DFT results

* zinc-blende ZnSe: PET-OMat-S (machine-learned potential) atomic volume 23.6 Å³/atom; vs measured: volume = 22.55 Å³/atom (diffraction)
* VTiCN in P4/mmm, +1% uniaxial strain along [001]: PET-OMAD-S (machine-learned potential) atomic volume 9.2 Å³/atom
* ordered Si0.5Ge0.5 in P-6m2: revPBE atomic volume 22.2 Å³/atom
* Bi4Se3 in R-3m: PBEsol atomic volume 29.6 Å³/atom; vs measured: volume = 30.08 Å³/atom (diffraction)
* ordered Sc0.6Ga0.4N in I4/mmm: PBEsol atomic volume 10.6 Å³/atom
* BaMoS3 in P63/mmc, -0.8% biaxial strain in the (11-20) plane: PBEsol atomic volume 21.8 Å³/atom
* MgNb2O6 in P-42_1m: MACE-MPA-0 (machine-learned potential) atomic volume 12.1 Å³/atom; vs measured: MgNb2O6 (Pbcn): volume = 11.31 Å³/atom (diffraction)
* W2MoReS8 in P3m1, +1.6% biaxial strain in the (11-20) plane: PBE+D3(BJ) atomic volume 17.7 Å³/atom
* CaHfPt2 in Amm2: LDA atomic volume 19.0 Å³/atom
* Co8CN in Fm-3m: PBE atomic volume 10.4 Å³/atom
* Au2ZnSnS4 in I-42m: PET-OMat-S (machine-learned potential) atomic volume 23.3 Å³/atom
* rutile-type ZrO2: LDA atomic volume 12.4 Å³/atom; vs measured: ZrO2 (P21/c): volume = 11.70 Å³/atom (diffraction)
* PtCu4Al2 in R3m, +1.6% uniaxial strain along [0001]: PBEsol atomic volume 13.3 Å³/atom
* CaC2-type LaC2: PBE atomic volume 17.1 Å³/atom; vs measured: volume = 16.95 Å³/atom (diffraction)
* Dy2CF2 in P-3m1: PBEsol atomic volume 14.6 Å³/atom
* anti-NiAs-type NbN, -0.8% uniaxial strain along [1-100]: r²SCAN atomic volume 10.8 Å³/atom; vs measured: unstrained NbN (P63/mmc): volume = 10.55 Å³/atom (diffraction)
* ordered Ge0.75Si0.25O2 in P2/m, -0.8% uniaxial strain along [001]: PET-OMat-S (machine-learned potential) atomic volume 9.3 Å³/atom
* Mn2CoFeGe2 in P-6m2: PBEsol atomic volume 11.8 Å³/atom
* Mo2NbCN2 in Pm, -3.6% biaxial strain in the (001) plane: PET-MAD-S 1.6 (machine-learned potential) atomic volume 10.7 Å³/atom
* GeTiO4 in Cmmm: SevenNet-l3i5+D3(BJ) (machine-learned potential) atomic volume 10.0 Å³/atom
* Pb2CuMgO4 in P4/mmm: PBE atomic volume 16.7 Å³/atom
* ZrRuSi in P-62m, at 3 GPa: MACE-MPA-0 (machine-learned potential) atomic volume 15.9 Å³/atom; vs measured: ZrRuSi (P-62m) at ambient pressure: volume = 15.78 Å³/atom (diffraction)
* InLiP2O6 in C2: MACE-MPA-0+D3(BJ) (machine-learned potential) atomic volume 12.4 Å³/atom
* BiFeO3 in R3c: PET-OMat-S (machine-learned potential) (remark: not the ground state) atomic volume 12.9 Å³/atom; vs measured: volume = 12.40 Å³/atom (10 K, diffraction)